Computed values

CuInAl, (110) film, about 9 Å thick, with Mg for the outermost In by PBE -> E_vac − E_F 3.8 eV
Ga2S2Te (I41md), (100) surface, 10.8 Å film by r2SCAN+rVV10 (remark: doubtful: the cell's symmetry or starting geometry may have kept it from a lower structure) -> E_vac − E_F 5.6 eV
(11-20)-oriented TiMoC surface (#156), t_film = 4.5 Å by PBE -> E_vac − E_F 3.5 eV
(001)-oriented NiCu5 surface (#10), t_film = 18.7 Å by PBE -> E_vac − E_F 4.8 eV
(100)-oriented Fe2Co surface (#69), t_film = 5.6 Å by PBEsol -> E_vac − E_F 4.2 eV
(010)-oriented CoNiSi2 surface (#31), t_film = 10.3 Å by PBEsol -> E_vac − E_F 5.0 eV
(001)-oriented Ni2GeSi surface (#11), t_film = 17.0 Å by r2SCAN -> E_vac − E_F 4.6 eV
AuCuIn2 (P-3m1), (10-10) surface, 14.6 Å film by PBEsol -> E_vac − E_F 4.0 eV
PtNi2 (Immm), (100) surface, 4.0 Å film by PBE -> E_vac − E_F 4.8 eV
graphite (C) (#194), 2D slab, 2-layer slab by LDA (remark: doubtful) -> E_vac − E_F 4.5 eV; vs observed: C (graphene, P63/mmc): work function = 4.6 eV (monolayer)
TaNbC2 (P-6m2), (11-20) surface, 7.4 Å film by PBEsol -> E_vac − E_F 4.2 eV
Nb3Co8 (C2/m), (100) surface, 12.0 Å film by PBE -> E_vac − E_F 4.3 eV
(110)-oriented Fe2CoNi surface (#47), t_film = 6.2 Å by PBE -> E_vac − E_F 4.8 eV
2H-TaS2, 2D slab, 4-layer slab by PW91 -> E_vac − E_F 6.0 eV; vs observed: TaS2 (P63/mmc): work function = 5.6 eV
(010)-oriented Pt2NiCd surface (#12), t_film = 8.3 Å by r2SCAN -> E_vac − E_F 4.7 eV
TiSe2, Bi substituting for Ti in a sheet, 14.3% Bi by optB88-vdW -> E_vac − E_F 5.8 eV